Computed values

When a (11-20)-oriented surface of trigonal GaAl₂AsSb₂ (#156) (4.3 Å film) is calculated with GGA-PBE, the average nearest-neighbor distance is 2.536 Å, the slab thickness between the outermost nuclei is 2.916 Å and the closest atom–atom distance is 2.421 Å.

When a Mo_Te⁰ center (site 2 of 4) in orthorhombic ordered W₀.₂₅Mo₀.₇₅Te₂ (#25) (24-atom cell, from the pure elements) is calculated with rVV10, the E_form is 3.8 eV.

When a (11-20)-oriented surface of trigonal Ga₃PAsSb (#156) (8.1 Å film) is calculated with GGA-PBEsol, the EA is 4.1 eV.

We ran r²SCAN on Pb2ZrTaO6 (P4/mmm) and found that its N(E) within ~0.4 eV of EF is 0.385 states/eV per atom.

When a (010)-oriented surface of monoclinic TiIrSi₂ (#11) (6.0 Å film) is calculated with r²SCAN, the E_vac − EF is 4.7 eV.

When orthorhombic Y₄SeSTe₄ (#44) is calculated with PET-OMat-S (machine-learned potential), the Hill shear modulus is 15.17 GPa, the modulus of elasticity (Hill average) is 40.92 GPa, the maximum zone-centre phonon frequency ω_max of the modelled cell is 324.9 cm⁻¹, the enthalpy of mixing ΔH_mix from the P-6m2 end members Y₂SeTe₂ and Y₂STe₂ is -1.780 meV atom⁻¹, the Poisson's ratio (Voigt–Reuss–Hill average) is 0.349 and the longitudinal wave speed cL in a polycrystal is 3.766 km/s.

When the (100) surface of RuSeTe (Pmn21) (5.9 Å film) is calculated with r²SCAN (remark: doubtful: it includes the strain energy of another functional's geometry), the surface formation energy is 1.2 J m⁻².

When a two-dimensional crystal of monoclinic BiSbTe₃ (#10) (1 layer) is calculated with PBE+D3(BJ), the cleaving energy is 0.4 J m⁻².

We ran r²SCAN on the (11-20) surface of CuPt-ordered InGaP2 (R3m) (4.0 Å film) and found that its ionisation energy is 5.8 eV.

When the (001) surface of PdCu3As2 (P-4m2) (11.8 Å film) is calculated with MACE-MPA-0 (machine-learned potential), the surface formation energy is 0.5 J m⁻².

When triclinic In₂Ga₂AsSb₃ (#1) is calculated with PBE+rVV10L, the computed occupied-unoccupied gap is 0.000 eV.

We ran optB88-vdW on rhombohedral Mg₆ZnO₇ (#166) and found that its computed maximum gap around the Fermi energy is 3.738 eV and its computed occupied-unoccupied gap is 3.738 eV.

When a (100)-oriented surface of orthorhombic Si₂CGe (#31) (3.4 Å film) is calculated with GGA-PBE, the ionisation energy is 4.9 eV.

When a (110)-oriented surface of zinc-blende cadmium selenide (17.2 Å film) is calculated with DFT-LDA (remark: doubtful: it includes the strain energy of another functional's geometry), the surface formation energy is 0.4 J m⁻².

We ran GGA-PBEsol on a (010)-oriented surface of orthorhombic FeCoB (#46) (7.5 Å film) and found that its average nearest-neighbor distance is 2.024 Å, its slab thickness between the outermost nuclei is 6.511 Å and its closest atom–atom distance is 1.839 Å.

When monoclinic Na₂AgAl₃O₆ (#12) is calculated with GGA-PBEsol, the mean atomic volume is 10 Å3/atom.

When the (11-20) surface of Sr2OS (R-3m) (3.9 Å film) is calculated with GGA-PBEsol, the average nearest-neighbor distance is 2.431 Å, the slab thickness between the outermost nuclei is 2.474 Å and the closest atom–atom distance is 2.295 Å.

We ran r²SCAN on monoclinic W₂MoSi₆ (#12) (remark: doubtful: it includes the strain energy of another functional's geometry) and found that its E_form is -0.4 eV per atom.

When a V_Ge⁰ center (next to 3 Se and 3 Te) in trigonal SnGe₂SeTe₂ (#156) (24-atom cell) is calculated with rev-vdW-DF2, the mean outward relaxation of the nearest neighbours around the defect is -0.008 Å and the maximum displacement of a host atom from its unrelaxed position is 0.504 Å.

We ran optB88-vdW on a Bi_Te center in trigonal WMoS₃Te (#156) (1 in 4) and found that its computed maximum gap around the Fermi energy is 0.306 eV and its computed occupied-unoccupied gap is 0.000 eV.

When a (110)-oriented surface of orthorhombic BaFe₂S₃ (#63) (20.3 Å film) is calculated with GGA-PBE (remark: doubtful), the surface formation energy is 0.3 J m⁻².

When a Ga_Si center in cubic VCoSi (#216) (1 in 8) is calculated with GGA-PBE, the length of lattice vector a is 5.446 Å, the mean dopant–neighbour distance over the 4 closest atoms is 2.409 Å and the volume change per atom is 0.968 %.

When a (010)-oriented surface of monoclinic Ge₂BiSbTe₅ (#8) (6.0 Å film) is calculated with MACE-MPA-0 (machine-learned potential), the surface formation energy is 0.1 J m⁻².

We ran LAK on rhombohedral LaAlO3 (R-3c) and found that its mean atomic volume is 11 Å3/atom. Measurements on LaAlO3 (R-3c) find a volume of 10.85 Å³/atom (diffraction).

We ran r2SCAN+rVV10 on a (10-10)-oriented surface of wurtzite aluminum phosphide (#186) (10.0 Å film) and found that its surface formation energy is 1.0 J m⁻².

We ran GGA-PBEsol on a (11-20)-oriented surface of trigonal AlBNP (#156) (11.1 Å film) (remark: doubtful: it includes the strain energy of another functional's geometry) and found that its surface formation energy is 1.4 J m⁻².

We ran GGA-PBEsol on orthorhombic Ti₃MoAl₈ (#44) and found that its N(E) within ~0.4 eV of EF is 0.559 states/eV per atom.

When a V_Ga⁰ center (site 1 of 4) in trigonal InGa₂Se₃ (#156) (36-atom cell, from the pure elements) is calculated with r2SCAN+D3(BJ) (remark: doubtful: it includes the strain energy of another functional's geometry), the E_form is 3.1 eV.

We ran PET-MAD-S 1.6+D3(BJ) (machine-learned potential) on rhombohedral indium monoselenide (#160) and found that its mean atomic volume is 29 Å3/atom.

We ran GGA-PBEsol on a Hgᵢ⁰ center in tetragonal ordered Cd₀.₂Hg₀.₈S (#119) (30-atom cell, from the pure elements) and found that its E_form is 2.1 eV.

When a (11-20)-oriented surface of trigonal ordered Cd₀.₅Hg₀.₅Te (#156) (9.2 Å film) is calculated with GGA-PBEsol, the computed Eg is 1.2 eV.

When tetragonal Mo₂Pt₃Au₃ (#99) is calculated with revPBE, the N(E) within ~0.4 eV of EF is 1.537 states/eV per atom.